Calculated properties

Within r2SCAN, Ru$_{2}$Ge$_{3}$(100) surface in Pbcn (top layer Ge, then Ge and Ru) is found to have a work function φ of 4.77 eV.

Within DD-RSH-CAM, O vacancy in LuY3O6 in C2 (site 4c at 0.14 0.38 0.26) is found to have a (2+/+) charge transition level above the VBM of 3.96 eV, a (2+/+) charge transition level below the CBM of 3.06 eV, a (+/0) charge transition level above the VBM of 5.11 eV, a donor ionization energy (+/0) of 1.91 eV, an acceptor ionization energy (0/-) of 6.49 eV and a (0/-) charge transition level below the CBM of 0.54 eV.

dibarium trisilicate in P2$_{1}$/c was studied in r2SCAN, where its atomic volume equals 15.8 Å³ per atom. As measured, it has a volume of 15.64 Å³/atom (diffraction).

Within r2SCAN, yttrium monosilicide(0110) surface in P2$_{1}$/m (top layer Si, then Y) is found to have a mean of the two principal surface stresses (tension positive) of 1.3 N/m.

Within r²SCAN with HSE06 band edges, a vacancy on the F sublattice (V$_\text{F}$) in barium magnesium fluoride in Cmc2$_{1}$ (crystallographic site 4a located at 0, 0.48, 0.35) is found to have a FWHM at 300 K of the luminescence from hole capture by a centre of charge 0 of 0.81 eV.

Se on the Cd site (Se$_\text{Cd}$) in ordered Cd$_{0.2}$Zn$_{0.8}$Se in R3m was studied in DD-RSH-CAM, where its (2+/+) charge transition level above the VBM equals 0.40 eV, its (2+/+) charge transition level below the CBM equals 2.05 eV, its (+/0) charge transition level above the VBM equals 0.69 eV, its donor ionization energy (+/0) equals 1.76 eV, its (0/2-) charge transition level above the VBM equals 2.03 eV and its (0/2-) charge transition level below the CBM equals 0.43 eV.

An Al atom occupying a Be lattice site (Al$_\text{Be}$) in SnBeAg$_{2}$S$_{4}$ in I-4 was studied in r²SCAN with HSE06 band edges (remark: further charges may be stable), where its unpaired electron count at charge +1 equals 0.00 and its unpaired electron count at charge 0 equals 1.

Within r2SCAN, rocksalt magnesium sulfide(210) surface (top layer MgS, then MgS) is found to have a surface relaxation Δz of the outer Mg atoms (relative to the slab center, outward positive) of -0.23 Å and a surface relaxation Δz of the outer S atoms (relative to the slab center, outward positive) of 0.08 Å.

Within HSE06, interstitial Sb diffusion in ordered zincblende Si$_{0.5}$Ge$_{0.5}$ (charge state +1) (remark: In r2SCAN a form with the displaced host atom further from the guest, or the host further rearranged, lies up to 0.2 eV below the lowest compact form; In r2SCAN the search met a form with two or more host atoms on other elements' sites, 1.3 eV under the path's top) is found to have a migration barrier in all three dimensions of 1.07 eV.

Within r²SCAN with HSE06 band edges, Mg on Ga's site in GaNbO4 in C2/m is found to have an acceptor ionization energy (0/-) of 0.87 eV and a (0/-) charge transition level below the CBM of 4.25 eV.

The (011) surface of HfFe6Ga6 in Immm (ending in half a plane of Fe over 2 Ga) was studied in r2SCAN, where its sphere-integrated magnetic moment of the topmost iron atoms equals 2.92 μ_B.

RhBi$_{2}$CaO$_{6}$(001) surface in P2$_{1}$/c (top layer BiO, then BiO and, on the other side, top layer O, then O and CaRh) was studied in r2SCAN, where its mean surface excess energy per unit area equals 0.77 J/m2 and its half the trace of the mean surface stress tensor (tensile positive) equals 0.6 N/m.